Computed values

With DFT-PBE, we obtain for the (11-20) surface of trigonal Ca<sub>2</sub>NCl (space group #164) (thickness t = 7.2 Å) an ionization energy of 2.6 eV.
Calculations on a 2D form of monoclinic ordered Hf<sub>0.5</sub>Ti<sub>0.5</sub>S<sub>2</sub> (space group #10) (1L nanosheet) with DFT (LDA) yield an ionization energy of 6.2 eV.
Calculations on a 2D form of skippenite (Bi<sub>2</sub>Se<sub>2</sub>Te) (2-layer slab) with DFT-PBE yield an ionization energy of 5.6 eV.
Calculations on the (11-20) surface of rhombohedral ordered In<sub>0.75</sub>Ga<sub>0.25</sub>P (space group #160) (thickness t = 6.1 Å) with PBE+D3 yield an ionization energy of 5.1 eV.
Calculations on a 2D form of monoclinic AuTlI<sub>4</sub> (space group #14) (1L nanosheet) with HSEsol yield an ionization energy of 6.6 eV.
With hybrid DFT (HSE06), we obtain for a neutral Se vacancy in a sheet of HfSSe (36-atom cell) (remark: doubtful: the k-mesh, or the interpolation on it, may be too coarse) an ionization energy of 4.8 eV.
With WC, we obtain for the (100) surface of Y<sub>2</sub>Si<sub>3</sub>N<sub>4</sub>O<sub>3</sub> melilite (thickness t = 7.6 Å) an ionization energy of 4.3 eV.
Experiment gives Bi2Te3 (R-3m) an ionisation energy of 5.3 eV (photoemission threshold). Calculations on a 2D form of rhombohedral Bi<sub>2</sub>Te<sub>3</sub> (space group #166) (2-layer slab) with DFT (LDA) yield an ionization energy of 5.2 eV.
With DFT-PBEsol, we obtain for the (010) surface of orthorhombic LiGaS<sub>2</sub> (space group #33) (thickness t = 3.9 Å) an ionization energy of 6.6 eV.
With r2SCAN+rVV10, we obtain for a 2D form of 1T-SnSSe (3-layer slab) (remark: doubtful) an ionization energy of 6.7 eV.
With DFT (LDA), we obtain for a sheet of Ga8Te3SeS4 (remark: doubtful) an ionization energy of 5.8 eV.
Calculations on a sheet of tetragonal AgI (space group P4/nmm) (3 layers) with hybrid DFT (HSE06) yield an ionization energy of 6.1 eV.
Calculations on the (110) surface of chalcopyrite AgAlS2 (space group I-42d) (8.0 Å film) with DFT-PBEsol yield an ionization energy of 6.0 eV.
Calculations on the (001) surface of monoclinic HfO2 (space group P21/c) (5.3 Å film) with DFT-PBE yield an ionization energy of 7.0 eV.
With DFT-PBEsol, we obtain for the (11-20) surface of CdZnS2 (space group R3m) (11.8 Å film) an ionization energy of 6.0 eV.
Calculations on the (110) surface of TiS2 (space group I-42d) (5.7 Å film) with HSE03 yield an ionization energy of 6.9 eV.
Calculations on a 2D form of orthorhombic As (space group #64) (2-layer slab) with r2SCAN+D3(BJ) yield an ionization energy of 4.6 eV.
Calculations on the (11-20) surface of rhombohedral ZnSiPAs (space group #160) (thickness t = 5.8 Å) with PBE+D3 yield an ionization energy of 5.0 eV.
Calculations on a 2D form of 10H-PbI<sub>2</sub> (space group #156) (3-layer slab) with PBE+D3 yield an ionization energy of 6.3 eV.
Calculations on a 2D form of rhombohedral CdCl<sub>2</sub> (space group #166) (2-layer slab) with HSE06@PBE yield an ionization energy of 8.9 eV.
Calculations on the (001) surface of orthorhombic BaCO<sub>3</sub> (space group #62) (thickness t = 17.8 Å) with DFT (LDA) yield an ionization energy of 4.4 eV.
With DFT-PBE, we obtain for a 2D form of trigonal PtS<sub>2</sub> (space group #164) (1L nanosheet) an ionization energy of 6.4 eV.
Calculations on the (11-20) surface of rhombohedral ScGaO<sub>3</sub> (space group #148) (thickness t = 10.4 Å) with DFT-PBE yield an ionization energy of 6.6 eV.
As measured, Sb2Se3 (orthorhombic, Pbnm setting, Pnma) has an ionisation energy of 5.13 eV ((100) face, XPS valence band edge and secondary electron cut-off). Calculations on a 2D form of orthorhombic Sb<sub>2</sub>Se<sub>3</sub> (space group #62) (3-layer slab) with r2SCAN+rVV10 yield an ionization energy of 5.2 eV.
With DFT (LDA), we obtain for the (100) surface of tetragonal ZrO<sub>2</sub> (space group #137) (thickness t = 10.8 Å) an ionization energy of 6.2 eV.
With DFT (r2SCAN), we obtain for a 2D form of trigonal FeGa<sub>2</sub>S<sub>4</sub> (2-layer slab) an ionization energy of 4.5 eV.
With DFT-PBE, we obtain for the (100) surface of monoclinic YNbO<sub>4</sub> (space group #4) (thickness t = 15.3 Å) an ionization energy of 6.6 eV.
Calculations on the (11-20) surface of PbSnSTe (space group R3m) (4.4 Å film) with DFT (LDA) yield an ionization energy of 4.9 eV.
With DFT (r2SCAN), we obtain for the (110) surface of cubic AlP (thickness t = 7.8 Å) an ionization energy of 6.0 eV.
With PBE+D3(BJ), we obtain for a (10-10) slab of BaCl<sub>2</sub> (thickness of about 14 Å, with substitution of the outermost Cl by F) an ionization energy of 6.8 eV.
Calculations on the (010) surface of monoclinic ordered Ge<sub>0.5</sub>Si<sub>0.5</sub>O<sub>2</sub> (space group #14) (thickness t = 4.4 Å) with DFT-PBE yield an ionization energy of 8.6 eV.
With r2SCAN+D3(BJ), we obtain for a 2D form of rhombohedral ordered AlSe<sub>0.5</sub>S<sub>0.5</sub> (space group #160) (1L nanosheet) an ionization energy of 6.3 eV.